First-principles data

MgRhSb (magnesium rhodium antimonide) [Pnma], (112) face by r2SCAN+rVV10 => work function 4.26 eV
Ag$_2$CdSn$_3$Se$_2$S$_6$ [R$\bar{3}$m] by r2SCAN+rVV10 => formation energy -0.48 eV/atom
α-Ga$_2$O$_3$ by HSE06 => calculated least direct gap 4.89 eV, calculated band gap with spin-orbit coupling 4.64 eV, density 6.47 g/cm³, energy above competing phases 29 meV/atom [experiment: smallest direct gap = 5.3 eV (α (corundum)), band gap = 5.1 eV (α, corundum), density = 6.44 g/cm³ (alpha)]
Ta2S [P4/nmm] by r2SCAN+rVV10 => volume 16.9 Å³/atom [experiment: Ta2S (Pbcm): volume = 17.35 Å³/atom (diffraction)]
Li$_3$Ga$_2$N$_3$ (lithium gallium nitride) [P3m1] by r2SCAN => density 4.36 g/cm³, energy above competing phases 63 meV/atom, cohesive energy 3.70 eV/atom
Ag$_5$Nb$_8$O$_{24}$ (silver niobium oxide) [P222] by r2SCAN => bulk modulus 140 GPa
CsZnScTe$_3$ (cesium zinc scandium telluride) [Cmcm], (011) face by r2SCAN => surface energy 0.28 J/m2
ScTi2TaN4 [I4/mmm] by r2SCAN => magnetic moment 0.00 μB/atom
LiSr$_4$CuSe$_2$F$_6$ [P$\bar{4}$m2] by HSE06 => calculated least direct gap 3.26 eV, calculated band gap with spin-orbit coupling 3.18 eV
HfTi2C2Bi2 [R-3m] by r2SCAN => shear modulus 28 GPa, Young's modulus 74 GPa
TmRhGe [Pnma] by r2SCAN (remark: 4f levels left out) => calculated band gap 0.00 eV
TaMoC2 [P63/mmc], (10-10) surface by r2SCAN => work function 4.92 eV
BaLaHfTaO$_4$N$_2$ [Cmc2$_1$] by r2SCAN+rVV10 => volume 14.5 Å³/atom
Hf$_2$Ta$_4$C$_5$ (hafnium tantalum carbide) [C2/m], Cu in dilute solid solution by r2SCAN => heat of solution of Cu 3.62 eV, heat of solution of Cu at saturation 3.62 eV, change of volume by one atom of Cu 8.6 Å³, excess of the heat at saturation over that from the element 0.00 eV
Zr-Co-Bi compound Zr$_{15}$Co$_{13}$Bi$_{15}$ [Imm2], neutral Zr monovacancy, under zirconium-rich conditions by r2SCAN => formation energy 0.18 eV
Zn2As2O7 [C2/c] by r2SCAN, at 300 K with vibrations => volume at 300 K with vibrations by r2SCAN 12.36 Å³ per atom [experiment: volume = 12.13 Å³/atom (240 K, diffraction)]
HgSe (mercury selenide) [Pm] by r2SCAN+rVV10, with faces that a learned potential relaxed and DFT didn't => formation energy of a 5 nm particle, from slabs that a learned potential relaxed and DFT didn't -0.105 eV per atom
Cs$_2$CdO$_2$ (cesium cadmium oxide) [I4/mmm] by r2SCAN+rVV10 => magnetic moment 0.00 μB/atom
Ba$_4$Sc$_3$NpO$_{12}$ (barium scandium neptunium oxide) [Im$\bar{3}$m] by r2SCAN => formation energy -3.35 eV/atom
MgMoS$_4$ (magnesium molybdenum sulfide) [C2/m] by vdW-DF3-opt2 => formation energy -0.70 eV/atom
Nb$_3$Te$_2$Br$_4$ [C2/m] by r2SCAN+D4 => bulk modulus 29 GPa
Ga$_2$MoO$_6$ (gallium molybdenum oxide) [P4$_2$/mnm] by r2SCAN => density 5.93 g/cm³, energy above competing phases 72 meV/atom, cohesive energy 5.16 eV/atom
MnGa2 [P-1], (212) surface by r2SCAN => surface energy 1.00 J/m2
NaLi$_2$VSi$_4$O$_{12}$ [P2$_1$] by r2SCAN => mean surface energy of the equilibrium shape 0.33 J/m², share of the equilibrium shape on its main form of face 81 %
Nb$_2$Ag$_2$Hg$_7$Pb$_5$S$_4$ [P$\bar{3}$m1] by r2SCAN => formation energy -0.39 eV/atom
ZnBeSnSiN$_4$(102) surface [I$\bar{4}$] by r2SCAN (remark: may be polar) => surface energy 2.19 J/m2
NaNb$_4$C$_3$S$_2$ [P$\bar{3}$m1] by r2SCAN => shear modulus 108 GPa, Young's modulus 267 GPa
CsLi$_2$Ba$_4$As$_3$ (cesium lithium barium arsenide) [P$\bar{3}$m1] by r2SCAN+rVV10 => density 3.73 g/cm³, energy above competing phases 79 meV/atom, cohesive energy 3.19 eV/atom, states at Fermi level 0.18 per eV per atom
KSr$_2$Nb$_3$Ru$_8$Sn$_5$ [P4/mmm] by r2SCAN+rVV10 => bulk modulus 51 GPa
CuInSi$_4$P$_4$ [P1] by r2SCAN => magnetic moment 0.00 μB/atom
high-pressure clinoenstatite (MgSiO$_3$), (010) face by r2SCAN => surface energy 1.10 J/m2
La$_3$CSb(100) surface [P4/mbm] by r2SCAN => work function 2.19 eV